1. olivine LiFePO₄: r2SCAN+D4 average volume per atom 10.2 Å3/atom [measured: volume 10.41 Å³/atom (293 K, diffraction)]
2. Magnéli phase V₄O₇: GGA-PBE E_f -2.33 eV atom⁻¹ [measured: formation enthalpy -631 kcal/mol (298 K)]
3. La₃CuGeSe₇ in P6₃, at the r2SCAN+rVV10 geometry: HISS theoretical band gap 2.49 eV [measured: band gap 2.0 eV (hexagonal, approximate value)]
4. Fe₂Mo₃O₈ in P6₃mc: r2SCAN0 E_f -2.03 eV atom⁻¹